Mg1 O2 V1 (space group R-3m) was studied in r2SCAN+U, where its average volume per atom equals 9.7 Å^3/atom.
Within DFT-r2SCAN, Cu1 K1 Pu2 S4 (space group Cmcm) is found to have a magnetic moment per atom of 0.00 μB/atom.
Within r2SCAN shifted to the HSE06 gap, Ba2La4CuPtO10 (space group Cmmm) is found to have a refractive index at 589 nm for light polarized along a of 2.16, a n<sub>b</sub>(589 nm) of 2.14 and a n (E ∥ c, λ = 589 nm) of 2.18.
When O2 V1 (P21/c) is measured, the density is 4.65 g/cm³. When O2 V1 (monoclinic M1, P21/c) is measured, the bulk modulus is 213 GPa (300 K, high-pressure powder XRD). Within r2SCAN+U, O2 V1 (space group Cc) is found to have a shear modulus G of 57.7 GPa, a Young's modulus of elasticity of 148 GPa, a negative ratio of transverse to axial strain of 0.28, a theoretical density of 4.05 g/cm^3, a bulk modulus of 108 GPa and a universal elastic anisotropy (A<sub>U</sub>) of 0.69.